Formula  Space group  System  Theory  Remark  Result  lab value
aminated monoclinic HfO2(001), with 3.8 bridging NH2 and 3.8 bridging OH per nm²  -  reaction N-H* + HfCl4 → N-HfCl3* + HCl (first ligand exchange), in-plane supercell area 1.06 nm²  r2SCAN+rVV10  not checked against measurements  adsorption energy before reaction (negative if bound) -2.40 eV; reaction energy (from the separated reactants to the separated products, at the best site found) -0.97 eV  -
gaseous CH3C(CH3)NCCH  -  -  PBE0-D3(BJ)  -  shortest C-H distance 1.060 Å; longest C-H distance 1.09 Å; shortest C-C distance 1.210 Å; longest C-C distance 1.49 Å; shortest C-N distance 1.280 Å; longest C-N distance 1.33 Å  -
one Cr atom on free-standing monolayer 1H-MoTe2 with O in place of one Te of the upper face  -  -  HSE06+rVV10 on r2SCAN+rVV10 geometries  not checked against measurements; assumes that the spin changes freely  barrier to pass through the sheet from its deepest site 1.70 eV  -
interface-adjacent O vacancy for o-Hf0.5Zr0.5O2(100) on a-Al2O3  -  0.0 Å into the amorphous Al2O3 from interface 1, total charge 0, reaction: among the atoms of the O vacancy + H2, a step that breaks Al-H and Al-H and forms Zr-H and Hf-H  r2SCAN+rVV10  one path at one site in one model; a more direct path may be much lower; a higher saddle may be missing; more than one step, with one saddle converged; the products have a lower arrangement; not checked against measurements  reverse barrier 0.92 eV  -
the reaction Ir(acac)(CO)2(g) + 12 N2O(g) → Ir(s) + 7 CO2(g) + 3/2 H2(g) + 12 N2(g) + 2 H2O(g)  -  acac: acetylacetonate  rev-vdW-DF2  this method missed its lab check, putting depositions too far uphill  electronic reaction energy -28.28 eV; reaction free energy with each gas at 1 bar (200 °C) -35.48 eV; reaction free energy with each gas at 1 bar (300 °C) -36.80 eV; reaction free energy with each gas at 1 bar (400 °C) -38.15 eV  -
bare amorphous InGaZnO4  -  C atom (bonded to 3 H and Si; one of 3 alike) of intact adsorbed SiHMe3, coverage 0.86 per nm²  r2SCAN ΔSCF on r2SCAN+rVV10 geometries  not checked against measurements; one small patch, and a learned potential made the glass; at best metastable, as a reacted form is lower  core-level C 1s binding-energy shift (relative to C bonded to 3 H and Si in gaseous SiHMe3) 0.15 eV; initial-state part of the C 1s shift (relative to C bonded to 3 H and Si in gaseous SiHMe3) 1.21 eV; final-state (screening) part of the C 1s shift (relative to C bonded to 3 H and Si in gaseous SiHMe3) -1.06 eV  -
SiCl4 adsorbed on bare InAs(110)  -  coverage 0.64 per nm², intact  RPBE-D3//r2SCAN+rVV10  the same calculation in r2SCAN+rVV10 missed its lab check; at best metastable, as a reacted form is lower in r2SCAN+rVV10  adsorption energy (negative if bound) -0.39 eV  -
platinum  Fm-3m  freestanding 1.36-nm-thick (111)-oriented thin film, decomposed using atomic-sphere projections, conduction along [10-1] at 300 K, film of 6 atomic planes  PBEsol  -  share of the ballistic conductance (layer 1 from the top) 15.1 %; share of the ballistic conductance (layer 2 from the top) 17.8 %; share of the ballistic conductance (layer 3 from the top) 17.1 %; share of the ballistic conductance (layer 4 from the top) 17.1 %; share of the ballistic conductance (layer 5 from the top) 17.9 %; share of the ballistic conductance (layer 6 from the top) 15.1 %  -
amorphous In-Ga oxide (In:Ga = 3:1)  -  In atom (bonded to 6 O; 2.77 Å from the defect) at interstitial H (charge -1; as a hydroxyl; nearest metals In at 2.7 Å, In at 2.7 Å, In at 2.7 Å, In at 2.8 Å and In at 2.9 Å)  LAK on r2SCAN geometries  such values missed their lab check, which had only other elements; a learned potential made the glass; it may ionize in a larger cell; metals trap two of the electrons, and in HSE06 such forms are almost never as stable as charge +1; the sign means little, as η is near 1  quadrupole coupling C_Q of ¹¹⁵In -179 MHz  -
aluminium  Fm-3m  Ru–Ru solute pair (both atoms on Al lattice sites), supercell with 108 lattice sites  PBEsol on rescaled r2SCAN geometries  the same calculation in r2SCAN missed its lab check on indium's pairs in Cu and Ag; takes r2SCAN's k-mesh correction, which is too large for this functional; the interaction reaches far, so further shells and periodic images may matter; may not be converged with the k-mesh  binding energy (of the most stable configuration found, positive if they attract) 0.199 eV  -
a free-standing (001) film of 6 cation layers cut from tetragonal (P42/nmc) ZrO2  -  indexed on a 3.6 × 3.6 × 5.2 Å cell, with 3 H2O taken up on each face per 26 Å² cell  PBEsol on r2SCAN+rVV10 geometries  not checked against measurements  energy of the crystal that it was cut from relative to the bulk monoclinic (P21/c) phase 78.7 meV per cation  -
gas-phase ion-pair formation e⁻ + Zn(OEt) → Zn⁺ + OEt⁻ + e⁻  -  -  CCSD(T)//ωB97X-D3(BJ)  not checked against measurements  thermochemical threshold energy at 0 K 9.02 eV  -
isolated Ti adatom on TiN(111) with O adsorbed at full coverage on the would-be N sites of the next layer  -  not reacted with the substrate  r2SCAN+rVV10  this method missed its lab check; an idealized termination  binding energy against the free atom (positive if bound) 5.25 eV  -
zinc-blende InSb  F-43m  Te on Sb's site  DD-RSH-CAM + a hydrogenic model with r2SCAN's band mass  an unsure finite-size correction; spin-orbit coupling matters here, and is left out; this method missed its lab check  transition level above valence band (+1/0) 0.44 eV; transition level below conduction band (+1/0) 0.00 eV  InSb (F-43m): defect level below the conduction band 0.6 meV (for Te, donor, Sb site), defect level below the conduction band 0.6 meV (for Te, donor)
Mo adatom on a free-standing 1H-MoSe2 monolayer with a V_Se2 column vacancy (top and bottom Se of the same column missing)  -  adsorbed state, 79-atom supercell of the sheet  r2SCAN+rVV10  -  highest filled level relative to the vacuum (on the atom's side) -5.03 eV; lowest empty level relative to the vacuum (on the atom's side) -4.27 eV  -
C54 TiGe2  Fddd  (111) top surface, current along [1-10], single crystal with fully diffuse surfaces, with a the shortest axis and c the longest  r2SCAN + a Boltzmann size-effect model  not checked against measurements; its bulk resistivity comes from a calculation that missed its lab check  thin-film resistivity at 295 K (5 nm thick) 28.1 μΩ cm; thin-film resistivity at 295 K (10 nm thick) 21.4 μΩ cm; thin-film resistivity at 295 K (20 nm thick) 17.7 μΩ cm  -
amorphous In-Ga-Zn oxide (In:Ga:Zn = 2:2:1)  -  Ga atom (bonded to 4 O; 3.49 Å from the defect) at interstitial H (charge -1; as a hydroxyl; nearest metals Zn at 2.3 Å, Ga at 2.4 Å, Ga at 2.4 Å, In at 2.8 Å and In at 2.9 Å)  r2SCAN  not checked against measurements; a learned potential made the glass; it may ionize in a larger cell; metals trap two of the electrons, and in HSE06 such forms are almost never as stable as charge +1; without the cell's charged background, about 0.2 eV higher per unit of positive charge; with the core hole its sign may differ  initial-state Ga 1s binding-energy shift (relative to its element's mean in the defect-free film) -0.14 eV; initial-state Ga 1s binding-energy shift (relative to the same atom without the defect) -0.21 eV  -
Te solute at the Σ5(310)[001] STGB in fcc Ag  -  areal solute density 1/1.07 nm⁻²  r2SCAN  only its sign was checked against measurements  Rice-Wang change in the work of separation per solute atom (negative if embrittling) (solute left where the cleavage finds it) -0.76 eV; change in the work of separation per area (solute left where the cleavage finds it) -0.11 J/m²  -
AlNaGe  P4/nmm  -  r2SCAN  -  lattice constant a 4.148 Å; lattice constant c 7.354 Å  a = 4.164, c = 7.427 Å (diffraction)
gas-phase ion-pair production with cation rearrangement (e⁻ + SiH3OO → SiH3O⁺ + O⁻ + e⁻)  -  parent molecule: silylperoxyl radical  r2SCAN-D4//ωB97X-D3(BJ)  not checked against measurements  thermochemical threshold energy at 0 K 7.61 eV  -
clean W(110)  -  one impact of a neutral 35 eV Ar atom, arriving at 90° to the surface plane, directed at a point 0.1 Å from the highest tungsten atom, line of approach 0.10 Å from top W and 1.48 Å from W 2.1 Å down from the top, target at 0 K, depths beneath the host's outermost atom, negative toward the vacuum  r2SCAN molecular dynamics  one trajectory, not a mean  distance from the projectile to its nearest atom (at 33 fs) 2.04 Å; distance from the projectile to its nearest atom (at 40.4 fs) 3.00 Å; distance from the projectile to its nearest atom (at 47.6 fs) 3.91 Å; distance from the projectile to its nearest atom (at 54.7 fs) 4.40 Å  -
gas-phase dissociation BCl(NEt2)⁻ → B(NEt2) + Cl⁻  -  -  ωB97M-V//ωB97X-D3(BJ)  not checked against measurements  dissociation energy at 0 K 0.74 eV  -
gas-phase dissociative electron attachment e⁻ + Ag(dmae) → Ag + dmae⁻  -  dmae: 2-dimethylaminoethoxo  PBE0-D3(BJ)//ωB97X-D3(BJ)  not checked against measurements  thermochemical threshold energy at 0 K 0.32 eV  -
Mg-Zr co-doped wurtzite AlN with 8.33% Mg and 8.33% Zr on the cation sites  -  (0001) layer biaxially strained by 0%, one quasi-random Al40Mg4Zr4N48 structure, one polar domain  LDA  not checked against measurements  piezoelectric constant e33 2.10 C/m²; piezoelectric constant e31 -0.74 C/m²; piezoelectric constant e15 -0.37 C/m²; piezoelectric constant e31,f of a clamped film -1.62 C/m²  -
HCl* → Cl* + H* on Cl-precovered Rh(111) (7.0 Cl atoms/nm²)  -  slab cell with a surface area of 1.01 nm²  rev-vdW-DF2  this method missed its lab check on clean surfaces' barriers  activation barrier from the adsorbed reactant 0.41 eV; reverse activation barrier from the separately adsorbed products 0.72 eV  -
NH2 on the 0.5 ML threefold-O (2×1) precovered Mo(110) surface  -  molecular adsorbate, areal density 0.89 nm⁻²  r2SCAN+rVV10  not checked against measurements  adsorption energy (negative if bound) -3.53 eV  -
cubic indium sesquioxide  -  Zn at the In position, charge 0, spin 1/2, on the In site with 6 O at a mean 2.19 Å, about C2 symmetry, nucleus: O with 4 In at 2.18 to 2.26 Å, 2.92 Å from the atom with the most spin, mean of 2 alike  DD-PBE0 on HSE06 geometries  a lower, rearranged state exists  isotropic ¹⁷O hyperfine coupling a -0.85 MHz; axial ¹⁷O hyperfine coupling b (A∥ = a + 2b) -4.71 MHz; quadrupole coupling eQVzz/h of ¹⁷O 2.13 MHz; net spin on the atom (in its Voronoi cell) 0.025 electrons  -
scission of surface-bound CH3C(O)CCHC(CCH)CH(C)CH2 into surface-bound CH2CH(C)C(CCH)CHC and CH3CO on Ru(10-15)  -  -  optB88-vdW//rev-vdW-DF2  not checked against measurements  reaction energy (each species adsorbed separately) 0.16 eV  -
neutral Li atom interacting with a neutral Xe atom in vacuum  -  b = 0 trajectory on the lowest electronic state found, as a function of relative translational energy  scalar-relativistic r2SCAN  not checked against measurements  distance of closest approach (at 1000 eV) 0.3426 Å; distance of closest approach (at 3000 eV) 0.2079 Å  -
zinc-blende ZnSe  -  Si at the Zn position, using elemental reference phases for the atomic chemical potentials  r2SCAN with HSE06 band edges  not checked against measurements  formation energy with Fermi level in mid gap 2.20 eV; most stable charge with Fermi level in mid gap 2 e  -
the gas-phase reaction Ta(NtBu)Cl3 → Ta(NtBu)Cl2 + Cl  -  -  PBE0-D3(BJ)  -  bond dissociation enthalpy at 298 K 474.0 kJ/mol; reaction entropy at 298 K and 1 bar 160 J/(mol K)  -
isolated O adatom on an unsupported 1T-SnSe2 monolayer  -  -  HSE06  the same atoms are lower as another defect; one charge is never the lowest in HSE06 (negative U); such values missed their lab check  transition level above valence band (+2/+1) 0.25 eV; transition level below conduction band (+2/+1) 1.28 eV; transition level relative to the vacuum level (+2/+1) -6.33 eV  -